Calculated properties

monoclinic C₂GePb₃ [Cm] was studied in HSE06, where its density of states within about 0.4 eV of the Fermi level equals 0.123 states/eV per atom.
Within PBEsol, rhombohedral C₃GeSi₁₀ [R3m] is found to have a density of states within about 0.4 eV of the Fermi level of 0.200 states/eV per atom.
Within r2SCAN+rVV10, trigonal S₂Se₆Te₂Ti₅ [P3m1] is found to have a density of states within about 0.4 eV of the Fermi level of 0.371 states/eV per atom, a shear modulus (Hill average) of 23.48 GPa, a Young's modulus (Hill average) of 57.76 GPa, an elastic constant C11 of 113.9 GPa, an elastic constant C12 of 27.25 GPa and an elastic constant C13 of 11.93 GPa.
Au2SnSb2 [C2/m] was studied in HSE06, where its density of states within about 0.4 eV of the Fermi level equals 0.404 states/eV per atom.
Within r2SCAN, Sc7Ti [P-6m2] is found to have a density of states within about 0.4 eV of the Fermi level of 1.620 states/eV per atom, a shear modulus (Hill average) of 30.40 GPa, a Young's modulus (Hill average) of 78.04 GPa, a highest zone-centre vibration of the computed cell of 245.3 cm⁻¹, an energy of mixing from Ti and Sc in the P63/mmc structure of 46.41 meV/atom and a Poisson's ratio (Hill average) of 0.283.
Within LDA, monoclinic C₃PbSi₃Sn [Pm] is found to have a density of states within about 0.4 eV of the Fermi level of 0.293 states/eV per atom.
tetragonal In₂IrRh [P4/mmm] was studied in PBEsol, where its density of states within about 0.4 eV of the Fermi level equals 0.448 states/eV per atom, its highest zone-centre vibration of the computed cell equals 208.0 cm⁻¹ and its energy of mixing from RhIn and IrIn in the Pm-3m structure equals -9.354 meV/atom.
Within LDA, rutile FeO₂ (remark: not the ground state; doubtful) is found to have a density of states within about 0.4 eV of the Fermi level of 0.892 states/eV per atom.
monoclinic N₈Ta₅W₃ [C2/m] was studied in HSE06, where its density of states within about 0.4 eV of the Fermi level equals 0.306 states/eV per atom, its shear modulus (Hill average) equals 182.3 GPa, its Young's modulus (Hill average) equals 472.3 GPa, its highest zone-centre vibration of the computed cell equals 629.4 cm⁻¹, its energy of mixing from WN and TaN in the P63mc structure equals -9.342 meV/atom and its Poisson's ratio (Hill average) equals 0.295.
Within PBEsol, VNb [Imma] is found to have a density of states within about 0.4 eV of the Fermi level of 1.544 states/eV per atom.
Within PBEsol, orthorhombic ordered Mo₀.₇₅W₀.₂₅Ge₂ [Immm] is found to have a density of states within about 0.4 eV of the Fermi level of 0.262 states/eV per atom, a highest zone-centre vibration of the computed cell of 265.8 cm⁻¹ and an energy of mixing from WGe2 and MoGe2 in the I4/mmm structure of -0.990 meV/atom.
tetragonal Ag₂MgY [P4/mmm] was studied in r2SCAN, where its density of states within about 0.4 eV of the Fermi level equals 0.546 states/eV per atom and its highest zone-centre vibration of the computed cell equals 213.1 cm⁻¹.
Within r2SCAN, orthorhombic ordered Zr₀.₂₅Ti₁.₇₅N [Imm2] is found to have a density of states within about 0.4 eV of the Fermi level of 0.473 states/eV per atom, a highest zone-centre vibration of the computed cell of 628.0 cm⁻¹ and an energy of mixing from Zr2N and Ti2N in the P42/mnm structure of 31.38 meV/atom.
monoclinic Ag₂In₂S₃Se [Pm] was studied in PBEsol, where its density of states within about 0.4 eV of the Fermi level equals 0.078 states/eV per atom, its shear modulus (Hill average) equals 13.22 GPa, its Young's modulus (Hill average) equals 36.74 GPa, its highest zone-centre vibration of the computed cell equals 344.0 cm⁻¹, its energy of mixing from AgInS2 and AgInSe2 in the Pmn21 structure equals -0.986 meV/atom and its Poisson's ratio (Hill average) equals 0.389.
Within HSE06, tetragonal AuCuIn₄Sc₆ [I4/mmm] is found to have a density of states within about 0.4 eV of the Fermi level of 0.476 states/eV per atom.
rhombohedral Pt₃Se₈ [R3̄] was studied in LDA, where its density of states within about 0.4 eV of the Fermi level equals 0.513 states/eV per atom.
tetragonal AuIn₄Ni [P4/mmm] was studied in LDA (remark: doubtful), where its density of states within about 0.4 eV of the Fermi level equals 0.390 states/eV per atom.
monoclinic CoNi₂Ru₂ [C2/m] was studied in rVV10, where its density of states within about 0.4 eV of the Fermi level equals 1.340 states/eV per atom, its spin polarisation near the Fermi level equals -30.87 % and its largest spin moment on one atom equals 1.687 μB.
θ-MnN [I4/mmm] (+2.4% (001) biaxial strain) was studied in LDA, where its density of states within about 0.4 eV of the Fermi level equals 0.550 states/eV per atom and its largest spin moment on one atom equals 3.039 μB. Measurements on unstrained MnN (theta-MnN, tetragonally distorted NaCl type, I4/mmm) find an ordered moment of 3.3 μB (for Mn, 300 K, neutron powder diffraction).
Within PBEsol, Mg2Y3In [P-3m1] is found to have a density of states within about 0.4 eV of the Fermi level of 0.867 states/eV per atom, a shear modulus (Hill average) of 29.39 GPa, a Young's modulus (Hill average) of 74.13 GPa, an elastic constant C11 of 108.9 GPa, an elastic constant C12 of 31.22 GPa and an elastic constant C13 of 16.33 GPa.
monoclinic Mn₆Mo₂Pt₃W [C2/m] was studied in PBEsol, where its density of states within about 0.4 eV of the Fermi level equals 0.900 states/eV per atom, its spin polarisation near the Fermi level equals -22.95 %, its shear modulus (Hill average) equals 149.1 GPa, its Young's modulus (Hill average) equals 378.2 GPa, its highest zone-centre vibration of the computed cell equals 267.6 cm⁻¹ and its largest spin moment on one atom equals 1.177 μB.
Within SG4, SrPtGe3 [Fmm2] is found to have a density of states within about 0.4 eV of the Fermi level of 0.312 states/eV per atom.
tetragonal Mo₃NbTa₂ [P4/mmm] was studied in HSE06, where its density of states within about 0.4 eV of the Fermi level equals 0.615 states/eV per atom.
Ti2S3Se [C2/m] was studied in rVV10, where its density of states within about 0.4 eV of the Fermi level equals 0.321 states/eV per atom.